DFT results

Formula	Symmetry	Method	Calculated band gap energy E_g from DD-RSH-CAM [eV]	measured
monoclinic BaSF	C2/m, monoclinic	DD-RSH-CAM	4.91	band gap 2.7 eV (optical reflectance)
HfSe2S	P21/m	DD-RSH-CAM	0.81	-